Simulation summary

- TiNb10 (C2/m), (001) surface, 18.5 Å film: r²SCAN+D3(BJ)-ATM specific surface energy 2.82 J m-2
- BaO<sub>6</sub>Ru<sub>2</sub>Sr (I-42m), (100)-oriented surface, thickness t = 5.6 Å: DFT-r2SCAN work function 3.99 eV
- Ru<sub>4</sub>TaTi<sub>3</sub> (P4/mmm), neutral Ta-on-Ru antisite (Ta<sub>Ru</sub>) (8-fold site), supercell of 32 atoms: DFT-r2SCAN average outward movement of the atoms coordinating the defect site 0.011 Å, maximum host-atom displacement 0.049 Å
- PdSiZr (Pnma), Bi dopant on a Zr site (Bi<sub>Zr</sub>), substituted fraction x = 1/8: DFT-PBEsol substitution energy E<sub>sub</sub> 3.93 eV
- CuNb<sub>2</sub>Ti (P4mm), vanadium dopant on a Ti site, substituted fraction x = 1/8: DFT-r2SCAN a-axis lattice constant 3.283 Å, lattice constant c 5.966 Å, mean dopant–neighbour distance over the 14 closest atoms 2.912 Å, relative variation of the volume per atom -0.620 %
- Ag<sub>6</sub>Ba<sub>2</sub>In (P-3m1): OFR2 DOS within ~0.4 eV of E<sub>F</sub> 0.426 states/eV per atom
- Fe2Ir5Rh5 (P-1), neutral Ir-on-Rh antisite (next to 2 Fe, 8 Ir and 2 Rh), 36-atom cell: DFT-PBEsol (remark: not the ground state) average outward movement of the atoms coordinating the defect site -0.002 Å, maximum host-atom displacement 0.006 Å
- AgAu<sub>2</sub>Nb (P4/mmm), (110)-oriented surface, thickness t = 6.1 Å: DFT-PBEsol specific surface energy 1.62 J m-2
- F<sub>4</sub>K<sub>2</sub>O<sub>2</sub>Ru (C2/m), Cl dopant on an O site (Cl<sub>O</sub>), substituted fraction x = 1/8: DFT-r2SCAN net spin magnetization integrated over the cell 3 μB
- Se<sub>2</sub>SnZn (P6<sub>3</sub>mc), 2D slab, 2-layer-thick film: rVV10 cleaving energy 0.37 J m-2
- AsIn<sub>6</sub>NP<sub>4</sub> (R3), neutral In vacancy (V<sub>In</sub>) (site 4 of 4), relative to the pure elements, supercell of 24 atoms: DFT (LDA) (remark: doubtful: it includes the strain energy of another functional's geometry) E<sub>f</sub> 4.30 eV
- tetragonal BaMoO<sub>4</sub>, Sn dopant on a Mo site (Sn<sub>Mo</sub>), substituted fraction x = 1/8: DFT-r2SCAN net spin magnetization integrated over the cell 2 μB, largest local magnetic moment (spin contribution) 0.411 μB
- RuY<sub>8</sub> (P-62m), neutral B interstitial defect (B<sub>i</sub>), Y-rich environment, 27 atoms per supercell: DFT-HSE06 (remark: doubtful: it includes the strain energy of another functional's geometry) E<sub>f</sub> 0.22 eV
- S<sub>5</sub>Sc<sub>5</sub>Se (P-1): DFT-r2SCAN atomic volume 19.6 A^3/atom
- cotunnite-type CaF<sub>2</sub>, Rh dopant on a Ca site (Rh<sub>Ca</sub>), substituted fraction x = 1/8: HISS calculated largest spacing between adjacent energy levels near the Fermi level 5.279 eV, calculated energy gap between occupied and unoccupied states 5.279 eV, net spin magnetization integrated over the cell 3 μB, largest local magnetic moment (spin contribution) 2.468 μB; vs expt.: undoped CaF2 (Fm-3m): band gap = 12.0 eV
- BaFMnP (P4/nmm), neutral Mn-on-P antisite (Mn<sub>P</sub>), supercell of 32 atoms: DFT-PBEsol average outward movement of the atoms coordinating the defect site 0.082 Å, maximum host-atom displacement 0.084 Å